(11-20) Ni2ZnSi2 surface (space group P-3m1), non-spin-polarized | r2SCAN meta-GGA | WF 4.91 eV
Ag2BeSnS4 (space group I-42m) | HSE06 hybrid DFT | calculated bandgap 1.47 eV
MoPd12 (space group Im-3), fluorine at an interstitial site | r2SCAN meta-GGA | binding energy of an extra fluorine atom to the host lattice 0.46 eV | volume change on inserting one F atom 11.7 Å3 | change in total cell magnetisation on addition of one fluorine atom 0.00 μB
Ta11PtSi24 (space group C2), (21-1) surface | r2SCAN meta-GGA | surface formation energy 1.89 J/m^2
MnIn15Sb8P8 (space group C2) | r2SCAN+rVV10 | magnetization M 0.13 μB/atom
(110) La3Ir3O11 surface (space group Pn-3) | the study of a molecule's splitting in DFT (r2SCAN, on a path from the gas that only a learned potential relaxed) (remark: on the O side of (110)) | E_a(H2(g) dissociative adsorption, r2SCAN) 0 eV
matlockite-type SrClF (space group P4/nmm) | r2SCAN+rVV10 | bulk elastic modulus 58 GPa; vs experiment: bulk modulus = 53.7 GPa
paolovite (Pd2Sn) | r2SCAN meta-GGA | E_form -0.53 eV atom⁻¹
Li3Cr2VO6 (space group C2/m) | HSE06 hybrid DFT | calculated bandgap 2.96 eV
Zr2Fe (space group I4/mcm) | r2SCAN meta-GGA | bulk elastic modulus 102 GPa
MoAlB MAB phase | r2SCAN+rVV10 | elastic shear modulus 157 GPa | Young's modulus E 384 GPa; vs experiment: shear modulus = 151.2 GPa (layered orthorhombic MoAlB, ceramic, 300 K, resonant ultrasound spectroscopy), Young's modulus = 372.9 GPa (layered orthorhombic MoAlB, ceramic, 300 K, resonant ultrasound spectroscopy)
NaTbO2 (space group I4_1/amd) | r2SCAN meta-GGA (remark: or more) | largest principal effective mass of holes 50 m_e
In2AlN3 (space group Cmc2_1) | evGW0 | calculated bandgap 2.34 eV
Sm2Pd4Ga3 (space group Cmce) | r2SCAN meta-GGA | theoretical density 9.46 g/cm³ | formation energy ΔE_cp relative to the most competing phases 13 meV atom⁻¹ | density of states at the Fermi level 0.57 per eV per atom
Zr2Al (space group I4/mcm) | r2SCAN meta-GGA | theoretical density 5.51 g/cm³ | cohesion energy 5.35 eV atom⁻¹ | density of states at the Fermi level 0.939 per eV per atom; vs experiment: Zr2Al (phase not stated): density = 5.654 g/cm³ (X-ray density)
(11-20) InSbTe3 surface (space group R3m) | r2SCAN+rVV10 | surface formation energy 0.43 J/m^2